Calculated properties

formula, space group, case, method, remark, result, expt.
cubic K₃O₁₂W₄, "Im3̄m, cubic", -, DFT (PBEsol), -, lowest zone-center optical phonon frequency (negative if imaginary) 86.89 cm⁻¹, -
triclinic Ga₈GeO₁₆Sn, "P1̄, triclinic", -3% (010) biaxial strain, PBEsol+D3, doubtful, hole effective mass mh* harmonically averaged over directions 2.940 m₀, -
orthorhombic HfO₄Sn, "Pnc2, orthorhombic", -, MACE-MPA-0 (machine-learned potential), -, average volume per atom 12.4 Å³ per atom, -
tetragonal Ga₂NP, "P4̄m2, tetragonal", -, MACE-MPA-0 (machine-learned potential), -, average volume per atom 16.1 Å³ per atom, -
orthorhombic BaO₆PbSn₂, "Amm2, orthorhombic", -3% (100) biaxial strain, HSE06@PBE, -, calculated lowest direct bandgap 3.927 eV, -
hexagonal CCr₂Mo₂N₃, "P6̄m2, hexagonal", "P6̄m2 configuration, 15% heteroatomic pairs", r2SCAN meta-GGA, -, calculated VBM–CBM gap 0.00 eV, -
trigonal Cd₃SeTe₂, "P3m1, trigonal", -, HSE06@PBE, -, calculated VBM–CBM gap 0.92 eV, -
Rb2Te, P63/mmc, -, DFT (PBE), -, electron effective mass m* 0.23 m₀, -
monoclinic CdSnO₃ (cadmium metastannate), "C2/m, monoclinic", +1% (010) biaxial strain, SevenNet-l3i5 (machine-learned potential), -, "E_strained − E_unstrained 1.651 meV atom⁻¹; average in-plane normal stress (+ tensile, − compressive) 1.806 GPa", -
Ag3CuCl2Br2, R-3m, at 4 GPa, DFT (PBE), -, average volume per atom 20.4 Å³ per atom, -
monoclinic GeLa₂O₇Si, "Cm, monoclinic", -, r2SCAN meta-GGA, -, mean bond length between the La site and its 6 nearest neighbours 2.425 angstrom, -
rhombohedral Al₂O₆ScY, "R32, rhombohedral", under 4.5 GPa, GLLB-SC, -, calculated lowest direct bandgap 7.081 eV, -
cubic double perovskite GaO₆SbSr₂, -, -, DFT (PBEsol), -, cell parameter a 7.881 angstrom; D_calc 6.278 g/cm³; average distance from each atom to its closest neighbor 2.130 angstrom; shortest O–neighbor distance in the first coordination shell 1.965 angstrom; d_max from O to its first coordination shell 1.976 angstrom, "a = 7.892 Å (cubic); GaO6SbSr2 (tetragonal, I4/m): density 6.22 g/cm³"
tetragonal O₃Sn₂Zn, "P4mm, tetragonal", -, rev-vdW-DF2, -, cell parameter a 3.873 angstrom; unit-cell edge length c 14.03 angstrom; D_calc 5.537 g/cm³; average distance from each atom to its closest neighbor 2.129 angstrom, -
orthorhombic AuGa₂Zn₂, "Ccc2, orthorhombic", -0.5% (010) biaxial strain, DFT (PBE), "doubtful: the k-mesh, or the interpolation on it, may be too coarse", "near-Fermi-level density of states (DOS, window half-width ≈ 0.2 eV) 0.304 states/eV per atom", -
monoclinic AlCu₂InO₄, "P2/m, monoclinic", -, r2SCAN meta-GGA, -, calculated lowest direct bandgap 1.522 eV, -
tetragonal CuO₆ScTi₂, "I4̄2m, tetragonal", -, optB88-vdW, -, average volume per atom 10.7 Å³ per atom, -
rhombohedral O₆STe, "R3̄, rhombohedral", under 3 GPa, DFT (PBEsol), -, static relative permittivity 20.2, -
rhombohedral KNbO3, R3m, -, PW91, -, average volume per atom 13.3 Å³ per atom, KNbO3 (P4mm): volume 12.98 Å³/atom (diffraction)
Hf2AgCd, P4mm, +1.5% biaxial strain in the (001) plane, PET-OMAD-S (machine-learned potential), without LO-TO splitting, highest Γ-point phonon frequency 156 cm⁻¹, -
B1 gallium nitride, -, -4.5% (001) biaxial strain, SevenNet-0+D3(BJ) (machine-learned potential), -, "E_strained − E_unstrained 37.07 meV atom⁻¹; average in-plane normal stress (+ tensile, − compressive) -15.76 GPa", -
cubic LiMg₂Pt, "Fm3̄m, cubic", -, DFT (PBEsol), -, bulk modulus B0 76 GPa, -
orthorhombic TiSiO₄ (titanium orthosilicate), "Cmmm, orthorhombic", +1% (001) biaxial strain, DFT-LDA, -, electron effective mass m* 0.80 m₀, -
diamond cubic Si, Fd-3m, -, r2SCAN meta-GGA, -, average volume per atom 20.2 Å³ per atom, "volume 20.02 Å³/atom (298 K, diffraction)"